DFT results

Within DFT-PBEsol, ScHf3C2Te2 (space group P3m1, #156) is found to have an E_f of -0.95 eV/atom.
Within PET-OMat-S (machine-learned potential), NaGaBi (space group C2/m) is found to have an E_f of -0.16 eV/atom.
Y2ScAlN4 (space group C2/m, #12) (+2% [010] uniaxial strain, lateral dimensions fixed) was studied in PET-MAD-S 1.6 (machine-learned potential), where its strain energy equals 5.108 meV/atom and its σ_uniaxial (tensile > 0) equals 6.472 GPa.
Within optB88-vdW, W2Nb3Ni (space group Pmmm, #47) (in the unit cell of W2Mo3Ni) is found to have a calculated VBM–CBM gap of 0.00 eV.
Within DFT-PBEsol, hawleyite (CdS) (uniaxially strained by +1% along [110]) is found to have a calculated min. direct gap of 0.980 eV. As measured, unstrained CdS (sphalerite, F-43m) has a band gap of 2.42 eV (298 K).
Within DFT-PBEsol, In7NAs6 (space group R3m, #160) (+1.6% isotropic strain within the (0001) plane) is found to have a strain energy of 4.548 meV/atom and a mean in-plane normal stress in the tension-positive convention of 1.758 GPa.
Within MACE-MPA-0 (machine-learned potential), Ga4BP4Sb (space group R3m) is found to have an elastic tensor component C44 of 31.47 GPa, a VRH Poisson's ratio of 0.325, an empirically predicted hardness HV of 4.481 GPa, a longitudinal sound speed in the polycrystalline material of 5.123 km/s, an isotropic aggregate VS of 2.610 km/s and an elastic-constant Debye temperature TD of 318.6 K.
Within MACE-MPA-0 (machine-learned potential), Mn4C2PSe (space group P-6m2, #187) is found to have a GH of 45.22 GPa, an E_VRH of 116.0 GPa, an elastic tensor component C11 of 155.5 GPa, an elastic tensor component C12 of 64.67 GPa, an elastic tensor component C13 of 56.27 GPa and an elastic tensor component C33 of 136.6 GPa.
Within DFT-r2SCAN, Ni9AlSn2 (space group I4/mmm, #139) (ordering with I4/mmm symmetry, 56% of pairs unlike) is found to have a crystal density of 9.095 g/cc, an average nearest-neighbor distance ⟨dNN⟩ of 2.525 Å, a lattice parameter along the a axis of 5.158 Å and a lattice parameter c of 21.76 Å.
CoIrCuZn (space group F-43m) was studied in PET-OMat-S (machine-learned potential) (remark: without LO-TO splitting), where its highest phonon wavenumber at q = 0 (without LO–TO splitting) equals 213 1/cm.
Within PET-OMat-S (machine-learned potential), La3RhTe2 (space group I4/mmm, #139) is found to have a bulk elastic modulus of 50 GPa.
Within DFT-PBEsol, BaRh3Ni2 (space group P6/mmm, #191) is found to have a V/N of 16.3 Å3/atom.
α-V2O5 was studied in B3PW91, where its calculated min. direct gap equals 4.145 eV and its median energy of optical transitions equals 7.699 eV. When it is measured, the smallest direct gap is 2.3 eV (powder, diffuse reflectance).
Within DFT-PBEsol, SnGe3Te4 (space group Pmmm, #47) is found to have an E_f of -0.12 eV/atom.
Within MACE-MPA-0 (machine-learned potential), B2 TiRu (space group Pm-3m, #221) (uniaxially strained by -0.75% along [111]) is found to have a V/N of 14.5 Å3/atom. Measurements on unstrained TiRu (Pm-3m) find a volume of 14.42 Å³/atom (diffraction).
B3AlP3As (space group Pmm2) was studied in GFN1-xTB (tight binding) (remark: without LO-TO splitting), where its highest phonon wavenumber at q = 0 (without LO–TO splitting) equals 710 1/cm.
Within DFT-PBEsol, Ca4Ag3Ge (space group R-3m, #166) is found to have a mean density of states in a window of roughly ±0.2 eV centred on EF of 0.425 states/eV per atom.
Within GFN1-xTB (tight binding), hexagonal diamond Si (space group P63/mmc, #194) (under +2.25% shear between [11-20] and [0001]) is found to have a calculated VBM–CBM gap of 0.45 eV. In the lab, unstrained Si (4-layer polytype, P63/mmc) shows a band gap of 1.2 eV (optical transmission).
Mo2GaC MAX phase (space group P63/mmc) (+1.5% uniaxial strain along [11-20], other dimensions held) was studied in DFT-PBEsol, where its mean density of states in a window of roughly ±0.2 eV centred on EF equals 0.579 states/eV per atom, its strain energy equals 2.409 meV/atom and its σ_uniaxial (tensile > 0) equals 4.435 GPa.
Within DFT-PBEsol, AuH (space group P63mc) (remark: doubtful) is found to have an average nearest-neighbor distance ⟨dNN⟩ of 1.881 Å.
Within optB86b-vdW, Rh2RuAl4 (space group R3m) (remark: doubtful: the average over energy may be far from the value at the Fermi level itself, and can even change the other way) is found to have a mean density of states in a window of roughly ±0.2 eV centred on EF of 0.634 states/eV per atom.
Within DFT-PBEsol, MgGa3 (space group Pm-3m, #221) (remark: without LO-TO splitting) is found to have a highest phonon wavenumber at q = 0 (without LO–TO splitting) of 225 1/cm.
orthorhombic CsPbBr3 (uniaxially strained by +2% along [001]) was studied in MACE-MPA-0 (machine-learned potential), where its strain energy equals 0.641 meV/atom and its σ_uniaxial (tensile > 0) equals 0.257 GPa.
Within DFT-PBEsol, BaAgN (space group C2/c, #15) (uniaxially strained by +2.4% along [010]) is found to have a V/N of 22.1 Å3/atom.
Within DFT-PBEsol, ZrNbSi2Sb2 (space group P4mm, #99) is found to have a lowest ω_opt(Γ) (< 0 if imaginary) of 115.4 1/cm.
Within PET-OMAD-S (machine-learned potential), GaAl3SbAs3 (space group P3m1, #156) is found to have an elastic tensor component C44 of 27.35 GPa, a VRH Poisson's ratio of 0.281, an empirically predicted hardness HV of 4.673 GPa, a longitudinal sound speed in the polycrystalline material of 4.895 km/s, an isotropic aggregate VS of 2.701 km/s and an elastic-constant Debye temperature TD of 309.3 K.
Ni3Ag (space group Pm-3m, #221) was studied in OFR2, where its net magnetization equals 0.39 μ_B/atom.
Within r2SCAN+rVV10, MoTe2 (space group P63mc, #186) is found to have a crystal density of 7.635 g/cc, an average nearest-neighbor distance ⟨dNN⟩ of 2.737 Å, a lattice parameter along the a axis of 3.518 Å, a lattice parameter c of 14.25 Å and a ⟨dNN⟩ (Mo site, 6-fold coordination) of 2.737 Å. In the lab, MoTe2 (P63/mmc) shows a density of 7.7 g/cm³.
GeZrO3 (space group Pm-3m) was studied in TM, where its strong-absorption edge at α = 10 × 10⁴ cm⁻¹ equals 2.475 eV, its power reflection coefficient at 589 nm equals 30.70 %, its index of refraction at 589 nm equals 3.462, its extinction coefficient at 589 nm equals 0.270, its index of refraction at 193 nm equals 1.445 and its extinction coefficient at 193 nm equals 1.536.
Within EAM (force field), Fe4Ag3Pt2 (space group Imm2) is found to have a V/N of 13.8 Å3/atom.
Ga7P3As3Sb (space group Imm2, #44) was studied in PET-OMAD-S (machine-learned potential), where its elastic-constant Debye temperature TD equals 322.9 K.
NbFeAs (space group P-62m) was studied in DFT-r2SCAN (remark: not the ground state; doubtful: it relaxed to a cell whose proportions differ from the given one's by over 8%), where its elastic tensor component C13 equals 152.3 GPa, its elastic tensor component C33 equals 279.1 GPa, its elastic tensor component C44 equals 107.1 GPa, its maximum local spin moment equals 2.338 μB, its local orbital moment on the most magnetic species equals 0.047 μB and its VRH Poisson's ratio equals 0.315.